Simulation summary

At the r2SCAN, under hydrostatic pressure level, LiPbF₃ [Pm3̄m] shows a bulk modulus from hydrostatic compression of 92 GPa. According to r2SCAN+U, Sc₃CrO₆ [R3̄] (remark: the magnetic order is undecided) has a total magnetic moment per atom of 0.30 μ_B/atom. At the HSE06 level, CuGaSe₂ [C222] shows an enthalpy of formation of -0.63 eV atom⁻¹. As measured, CuGaSe2 (I-42d) has a formation enthalpy of -316.6 kJ/mol. According to PBE0, ScAlF₆ [Fm3̄m] has a calculated bandgap of 10.00 eV. According to r2SCAN, BaIrGe₂As [I4mm] has a volume of 21.4 Å3/atom. At the r2SCAN+rVV10 level, Rb2MgSnS4 [C2] shows an enthalpy of formation of -1.22 eV atom⁻¹. According to PBE, RbFe2O3(OH) [Ama2] has a mass density of 3.55 g cm⁻³, a ΔE vs. competing phases of -5 meV atom⁻¹ and a crystal binding energy relative to isolated atoms of 4.52 eV atom⁻¹. According to PBE, UTaN₃ [Pnma] has a mass density of 12.50 g cm⁻³, a crystal binding energy relative to isolated atoms of 7.25 eV atom⁻¹ and a total density of states (TDOS) at E_F of 0.32 per eV per atom. According to DD-r2SCANH with spin-orbit coupling, defect chalcopyrite MgGa₂Se₄ has a calculated bandgap of 3.34 eV. Experiment gives it a band gap of 2.96 eV (defect chalcopyrite-like, tetragonal, powder, 300 K, UV-Vis-NIR diffuse reflectance). At the HSE06 level, LiScPN₃ [Cc] shows a total magnetic moment per atom of 0.00 μ_B/atom. At the PBE level, Ti₂TaCo₂Si₃ [Cmcm] shows a volume of 13.7 Å3/atom. At the r2SCAN level, K₃Ni₄F₁₂ [Im3̄m] shows a total magnetic moment per atom of 0.00 μ_B/atom. According to LAK, Rb₂LiP [Cmcm] has a volume of 31.4 Å3/atom. At the r2SCAN level, La2ReO6 [P21/c] shows a volume of 15.0 Å3/atom. At the r2SCAN+rVV10 level, NaVN₂ [P4/nmm] shows a mass density of 3.38 g cm⁻³, a crystal binding energy relative to isolated atoms of 4.85 eV atom⁻¹ and a total density of states (TDOS) at E_F of 0.007 per eV per atom. According to HSE06, RbLuHfO4 [P21/m] has a total magnetic moment per atom of 0.00 μ_B/atom.